Computed values

We ran r2SCAN on hcp Cd in P63/mmc and found that its mean atomic volume is 22.1 Å³/atom. When it is measured, the volume is 21.59 Å³/atom (diffraction). When Cu2TiTe3 in C2/m is calculated with r2SCAN, the mean atomic volume is 23.7 Å³/atom. Experiment gives it a volume of 23.34 Å³/atom (diffraction). When hexagonal LaSiO$_3$F in P$\bar{6}$2c is calculated with r2SCAN, the mean atomic volume is 13.1 Å³/atom. In the lab, LaSiO3F (P-62c) shows a volume of 13.15 Å³/atom (diffraction). We ran r2SCAN on C15 Ni$_2$Yb and found that its mean atomic volume is 14.6 Å³/atom. When it is measured, the volume is 14.91 Å³/atom (diffraction).